DFT results

- BP [P63/mmc], 2D form, 5 layers thick: rev-vdW-DF2 ionization potential (IP) 5.3 eV
- CoNiRu2(110) surface [Pmmm], d_slab = 6.3 Å: r2SCAN+rVV10 (remark: doubtful) net magnetic moment μ 0.4 μB/atom
- scheelite-type NaO4I [I41/a], (001) surface, 11.4 Å film: HSEsol theoretical minimum direct band gap 4.019 eV
- Hf3Se5Te [Cm], sheet, 2 layers: DFT (PBEsol) (remark: doubtful) electron work function 5.1 eV
- orthorhombic MgGeN2 [Pna21]: DFT (PBE) theoretical VBM–CBM gap 2.6 eV [experiment: MgGeN2 (Pna21): band gap 4.28 eV (film, optical transmittance)]
- WMoO6 [P4mm], neutral W vacancy, 32-atom cell: DFT (PBEsol) total spin magnetic moment of the cell 4.001 μB, largest local magnetic moment (spin contribution) 1.191 μB
- GaInO4Zn(11-20) surface [R3m], d_slab = 8.3 Å: DFT-LDA (remark: doubtful: it includes the strain energy of another functional's geometry) specific surface energy 1.3 J m-2
- H2Li2O5Se [P21], Hg_{Li} (site 1 of 2), 12.5% Hg-doped: PBE0 theoretical maximum bandgap in the neighbourhood of the Fermi energy 2.662 eV, theoretical HOMO-LUMO energy gap ΔEHL 1.945 eV, total spin magnetic moment of the cell 1 μB, largest local magnetic moment (spin contribution) 0.470 μB
- B20 NiSi [P213], Cu substituting for Ni, 6.25% Cu: DFT (PBEsol) DOS within ~0.4 eV of EF 0.381 states/eV per atom
- In5Ga2AlSb8 [Amm2], neutral Li interstitial, 32-atom cell, from the pure elements: MACE-MPA-0+D3(BJ) (machine-learned potential) E_form -0.4 eV
- 1T-SnSe2 [P-3m1], sheet, 3 layers: PBE+D3 ionization potential (IP) 5.9 eV
- Cr3B4 [Immm], (100) surface, 5.8 Å film: r2SCAN+rVV10 (remark: doubtful: it includes the strain energy of another functional's geometry) specific surface energy 4.0 J m-2
- α-quartz O2Si(0001) surface, d_slab = 7.3 Å: PBE+D3(BJ) ionization potential (IP) 8.5 eV [experiment: O2Si (amorphous): ionisation energy 9.4 eV]
- Cl2HfN2Ti [Pmm2], 2D form, 2 layers thick: PBE+D3(BJ) (remark: doubtful) EA 5.0 eV
- Mg2GeSiN4 [P21]: MACE-MPA-0 (machine-learned potential) ΔHf -0.9 eV atom⁻¹
- ordered W0.5Mo0.5Se2 [C2/m], 2D form, 3 layers thick: rVV10 EA 4.1 eV